Computed values

B1WC run on AgGaSe₂ (space group P4̄m2, no. 115), cell parameters taken from AgAlSe₂ finished: calculated direct gap Eg,dir = 0.874 eV [measured: unstrained AgGaSe2 (I-42d): band gap = 1.8 eV (powder, optical band gap)]
DFT (PBEsol) run on NaIrTe₂ (space group P3̄m1, no. 164) finished: hole effective mass (harmonic mean over directions) = 0.481 m₀, shear modulus (VRH average) = 27.41 GPa, aggregate Young's modulus Y (VRH) = 69.53 GPa, C11 = 125.1 GPa, C12 = 40.89 GPa
DFT (PBEsol) run on CaCO₃ (space group Imm2, no. 44) finished: ΔHf = -2.31 eV/atom [measured: CaCO3 (R-3c): formation enthalpy = -1208 kJ/mol (298.15 K, Holland-Powell assessment of calorimetry and phase equilibria)]
HSE06 hybrid DFT run on HfWSe₂Te₂ (space group P6̄m2, no. 187) finished: calculated electronic band gap = 0.00 eV